Task: estimate the HSE06 result for GdBiO3 (space group R-3).
Answer: computed band-gap energy 4.12 eV
In the lab, GdBiO3 (fluorite-type cubic, Fm-3m) shows a band gap of 2.25 eV (powder, UV-Vis diffuse reflectance).

Q: What does HSE06+D3 give for trigonal Ge2P2Se5 (space group P-3m1)?
A: The computed band-gap energy is 0.53 eV.

Q: What does DD-r²SCANH give for rhombohedral NdOF (remark: 4f levels left out)?
A: The computed band-gap energy is 7.45 eV.

Task: estimate the r²SCAN result for TiRh4CdIn2 (space group I4/mmm).
Answer: computed band-gap energy 0.00 eV

Task: estimate the HSE06 result for triclinic Nb7NiLi24O28 (space group P1).
Answer: computed band-gap energy 1.46 eV

Task: estimate the r²SCAN0 result for triclinic Sc7MnY8O24 (space group P-1).
Answer: computed band-gap energy 3.96 eV

Task: estimate the DD-r²SCANH with spin-orbit coupling result for orthorhombic Hf2CuTlSe5 (space group Cmcm).
Answer: computed band-gap energy 1.37 eV

Q: What does r²SCAN give for YNi3P2 (space group Pmmn)?
A: The computed band-gap energy is 0.00 eV.

Q: What does r²SCAN give for Cu2GaGePS3 (space group Cm)?
A: The computed band-gap energy is 0.74 eV.

Task: estimate the HSE06 result for rutile TiO2 (space group P42/mnm).
Answer: computed band-gap energy 3.39 eV
In experiments on it, the band gap is 3.0 eV (rutile).

Q: What does HSE06 give for orthorhombic Al2Mg2O5 (space group Ima2)?
A: The computed band-gap energy is 5.11 eV.

Q: What does r²SCAN+rVV10 give for tetragonal copper nitroprusside (CuFeN6OC5)?
A: The computed band-gap energy is 1.89 eV.

Q: What does HSE06 give for cubic Ca3NCl3 (space group I4132)?
A: The computed band-gap energy is 3.74 eV.

Q: What does G0W0 with spin-orbit coupling give for SbSeI (space group Pnma)?
A: The computed band-gap energy is 2.03 eV.
As measured, it has a band gap of 1.7 eV (powder, diffuse reflectance).

Task: estimate the GGA-PBEsol result for monoclinic Pt4La2B (space group P21/m).
Answer: computed band-gap energy 0.00 eV

Q: What does HSE06 give for cubic RuTeSe (space group P213)?
A: The computed band-gap energy is 1.19 eV.